DFT results

Ruddlesden-Popper Ba2ZrO4 [I4/mmm, tetragonal] by WC -> cell volume per atom 16.7 A^3/atom; vs experimental value: volume 17.16 Å³/atom (diffraction)
CuFeSe2 (copper iron diselenide) [P3m1, trigonal] by PET-OMat-S (machine-learned potential) -> cell volume per atom 21.4 A^3/atom; vs experimental value: CuFeSe2 (P-42c): volume 21.12 Å³/atom (diffraction)
AlBAs2 [P-3m1] by SevenNet-0 (machine-learned potential) (remark: doubtful: it includes the strain energy of another functional's geometry) -> heat of formation 0.06 eV atom⁻¹
Tl6SiGeF14 [Cmmm, orthorhombic], external pressure of 6 GPa by r2SCAN meta-GGA -> CBM effective mass 0.48 m_0
Sn2HfRuO6 [C2/m, monoclinic] by vdW-DF2 -> heat of formation -1.99 eV atom⁻¹
Mg3SeTe2 [P3m1, trigonal], -0.5% biaxial strain parallel to (0001) by GGA-PBEsol (remark: without LO-TO splitting) -> highest optical phonon frequency at Γ 303 cm^-1
Ge2Ga2O5 [P-3m1] by DFT-LDA -> directional harmonic mean hole mass ⟨1/m_h*⟩⁻¹ 1.032 m_0
ordered Hf0.5Zr0.5O2 [I-4m2, tetragonal], shear strain of +1.5% between the [110] and [001] directions by vdW-DF-cx -> calculated minimum direct band gap 4.272 eV
ZrSiO4 (zirconium orthosilicate) [Cmmm, orthorhombic], external pressure of 12 GPa by GGA-PBE -> calculated minimum direct band gap 1.462 eV
PtGe (platinum monogermanide) [P-3m1, trigonal] by SCAN (remark: doubtful: it relaxed to a cell whose proportions differ from the given one's by over 8%) -> heat of formation -0.28 eV atom⁻¹; vs experimental value: PtGe (Pnma): formation enthalpy -90.79 kJ/mol, or -0.4705 eV/atom (direct synthesis calorimetry)
TiN (titanium mononitride), -0.75% biaxial strain parallel to (001) by AM05 -> calculated E_g 0.00 eV; vs experimental value: unstrained TiN (rock-salt (B1), Fm-3m): band gap 0 eV (a metal, no gap)
CdPbSe2 [R-3m, rhombohedral] by DFT-LDA -> elastic stiffness constant C33 94.93 GPa, elastic stiffness constant C44 39.06 GPa, VRH Poisson's ratio 0.313, longitudinal sound velocity v_l (polycrystalline) 3.683 km s⁻¹, shear sound speed (polycrystalline) 1.920 km s⁻¹, Debye temperature from elastic wave velocities 219.4 K
HfZr2O6 [C2], -2.4% uniaxial strain along [100] by GGA-PBE -> E(ε) − E(0) 1.703 meV per atom, axial stress under uniaxial loading (tensile positive) -0.873 GPa
ScAlO3 (scandium orthoaluminate) [R32, rhombohedral], +2% biaxial strain parallel to (0001) by PBE0 -> calculated E_g 6.59 eV
CoGa2O4 [Fd-3m] by revPBE -> largest atomic spin magnetic moment 2.616 μ_B
ScGe2SbS5, sheet, +1% biaxial strain in its plane by GGA-PBE (remark: doubtful) -> ionisation energy 6.49 eV
Li2PdH4 [I4/mmm, tetragonal] by GGA-PBE -> softest optical mode frequency at q = 0 (negative if unstable) 207.6 cm^-1
Ga7AlP2As6 [R3, rhombohedral], -1.2% biaxial strain parallel to (0001) by DFT-LDA -> calculated E_g 0.00 eV
CdHg6Se3Te4 [R3m] by r2SCAN meta-GGA -> heat of formation -0.25 eV atom⁻¹
ordered CdSe0.5Te0.5 [R-3m, rhombohedral] by GGA-PBE -> cell volume per atom 26.0 A^3/atom
ordered Si0.25Ge0.75 [P-4m2, tetragonal] by GGA-PBEsol -> softest optical mode frequency at q = 0 (negative if unstable) 80.49 cm^-1
tetragonal lead titanium oxide [P4mm, tetragonal] by GW (G0W0@PBE) -> calculated minimum direct band gap 4.545 eV
zinc-blende GaAs [F-43m], +1.6% uniaxial strain along [110], other dimensions held by DFT-LDA -> calculated minimum direct band gap 0.264 eV; vs experimental value: unstrained GaAs (F-43m): band gap 1.5 eV (300 K)
Ag2TaNbO6 [R-3] by r2SCAN meta-GGA -> calculated E_g 1.71 eV
Hf2Si4CGe5 [P3m1, trigonal] by PET-OMat-S (machine-learned potential) -> heat of formation 0.30 eV atom⁻¹
Cd6Se5Te [R3, rhombohedral] by bond-order (force field) -> elastic stiffness constant C44 11.73 GPa
ErYHgCd [F-43m, cubic] by PET-OMat-S (machine-learned potential) -> softest optical mode frequency at q = 0 (negative if unstable) 56.58 cm^-1
Ag2O (argentous oxide) [Fm-3m, cubic] by DFT-LDA -> elastic stiffness constant C11 167.5 GPa, elastic stiffness constant C12 101.8 GPa, elastic stiffness constant C44 -5.37 GPa
TiTaN2 [I4_1/amd, tetragonal] by GGA-PBE (remark: without LO-TO splitting) -> highest optical phonon frequency at Γ 569 cm^-1
CrTaO4 (chromium(III) tantalate) [I4_1md, tetragonal], ferromagnetic order by PBE0 -> largest atomic spin magnetic moment 2.882 μ_B
K2SnCl6 (potassium hexachlorostannate(IV)) [Fm-3m, cubic], +1.2% uniaxial strain parallel to [110] by PW91 -> CBM effective mass 0.53 m_0
ScAlN2 [P4/mmm], -0.8% biaxial strain in the (100) plane by PET-OMAD-S+D3(BJ) (machine-learned potential) -> E(ε) − E(0) 2.297 meV per atom, mean in-plane normal stress in the tension-positive convention -4.791 GPa